Simulation summary

Within r2SCAN, substitutional iodine on the sulfur site (I$_\text{S}$) (5-fold site) in CrV$_2$S$_4$ (space group P-1) (1 out of 16) (remark: doubtful) is found to have a spin polarisation near the Fermi level of -2.63 % and a largest spin moment on one atom of 2.840 μB.
Within PBEsol, La$_6$ZnBi$_2$ (space group P-62m) is found to have a formation energy of -0.5 eV/atom.
Within r2SCAN+rVV10, substitutional cadmium on the iridium site (Cd$_\text{Ir}$) in Sr$_4$IrO$_6$ (space group R-3c) (1 out of 4) is found to have a substitution energy of 0.2 eV.
Substitutional cobalt on the zinc site (Co$_\text{Zn}$) in Hf$_4$ZnN$_3$ (space group P6$_3$/mmc) (1 out of 6) was studied in r2SCAN, where its density of states within about 0.4 eV of the Fermi level equals 0.345 states/eV per atom.
A neutral silver antisite on the aluminum site (Ag$_\text{Al}$) (6-fold site) in Ca$_3$Ag$_4$Al$_7$ (space group P-1) (periodic cell with 28 atoms) was studied in PBEsol, where its density of states within about 0.4 eV of the Fermi level equals 0.378 states/eV per atom.
A neutral tin monovacancy (V$_\text{Sn}$) (10-fold site) in MgYSn$_2$ (space group I-42m) (periodic cell with 32 atoms) was studied in PBEsol, where its density of states within about 0.4 eV of the Fermi level equals 0.373 states/eV per atom.
Within HSE03, a Rb$_2$VF$_2$Br$_4$(100) slab (space group I4/mmm) (11.2 Å thick layer) is found to have a largest spin moment on one atom of 1.012 μB.
Within PBEsol, TiTa$_5$ (space group P2$_1$/m) is found to have a volume of 17 Å³/atom.
Substitutional arsenic on the tellurium site (As$_\text{Te}$) (site 4 of 4) in a sheet of ZrTiSe$_2$Te$_2$ (1 out of 12) was studied in HISS, where its density of states within about 0.4 eV of the Fermi level equals 0.086 states/eV per atom.
Within rev-vdW-DF2, a BaCu$_2$In(11-20) slab (space group R-3m) (9.0 Å thick layer) (remark: doubtful: it includes the strain energy of another functional's geometry) is found to have a surface energy of 0.8 J/m2.
GeSi2C2Sn (space group P63mc) was studied in PBEsol (remark: doubtful), where its density of states within about 0.4 eV of the Fermi level equals 0.151 states/eV per atom.
Within PBEsol, a neutral copper monovacancy (V$_\text{Cu}$) (site 2 of 2) in MnNiCu$_2$ (space group I-4m2) (periodic cell with 32 atoms) is found to have a mean outward shift of the defect site's first shell of neighbours of -0.028 Å and a largest shift of a host atom of 0.085 Å.
Within HISS, mcbirneyite (Cu$_3$V$_2$O$_8$) is found to have a theoretical widest gap near the Fermi level of 3.794 eV, a theoretical gap between filled and empty levels of 3.794 eV and a largest spin moment on one atom of 0.800 μB. Measurements on it find a band gap of 2.18 eV (powder, diffuse reflectance).
MgScPt (space group P-62m) was studied in PBEsol, where its lowest optical phonon at the zone centre (negative if imaginary) equals 61.38 cm⁻¹.
Within PBEsol, substitutional silicon on the antimony site (Si$_\text{Sb}$) in In$_4$P$_2$AsSb (space group P-4m2) (1 out of 4) (remark: doubtful) is found to have a net spin moment of the cell of 0.300 μB and a largest spin moment on one atom of 0.083 μB.
A neutral K vacancy (site 3 of 3) in K3NaZn2Sn2 (space group Pm) (32-atom cell) was studied in r2SCAN (remark: doubtful: the moment doesn't fit the electron count, so bands are partly filled on this k-mesh), where its theoretical widest gap near the Fermi level equals 0.251 eV and its theoretical gap between filled and empty levels equals 0.000 eV.
Within HSE06, substitutional nitrogen on the oxygen site (N$_\text{O}$) (next to 1 Mn) in Sr$_4$RuMnO$_8$ (space group Cmmm) (1 out of 16) (remark: not the ground state) is found to have a density of states within about 0.4 eV of the Fermi level of 0.059 states/eV per atom, a net spin moment of the cell of 12.04 μB and a largest spin moment on one atom of 3.050 μB.
The (010) surface of Cd2Hg2ZnS5 (space group Cm) (4.1 Å film) was studied in r2SCAN+SOC (remark: doubtful: it includes the strain energy of another functional's geometry), where its surface energy equals 0.3 J/m2.
Within r2SCAN, a neutral ruthenium antisite on the nickel site (Ru$_\text{Ni}$) in BaNiRuGe$_2$ (space group I-4m2) (periodic cell with 25 atoms) is found to have a density of states within about 0.4 eV of the Fermi level of 0.393 states/eV per atom.
Within MACE-MPA-0 (machine-learned potential), a neutral cesium monovacancy (V$_\text{Cs}$) in CsCuS (space group Cmcm) (36-atom supercell, referenced to the pure elements) is found to have a formation energy of 1.9 eV.
La$_6$In$_2$CO (space group Fm-3m) was studied in HSE06, where its density of states within about 0.4 eV of the Fermi level equals 0.401 states/eV per atom.
Within HSE06, Al (space group R-3m) is found to have a density of states within about 0.2 eV of the Fermi level of 0.363 states/eV per atom and a mean Fermi velocity of 13.87 10⁵ m/s.
Within HISS, Si (space group P2$_1$/m) is found to have a theoretical widest gap near the Fermi level of 1.669 eV and a theoretical gap between filled and empty levels of 1.669 eV. Experimentally, Si (adamantine, Fd-3m) has a band gap of 1.12 eV (300 K).
Within optB86b-vdW, a neutral silver monovacancy (V$_\text{Ag}$) (8-fold site) in SrAg$_4$ (space group I4/mmm) (25-atom cell, Ag-rich growth conditions) (remark: doubtful: it includes the strain energy of another functional's geometry) is found to have a formation energy of 0.3 eV.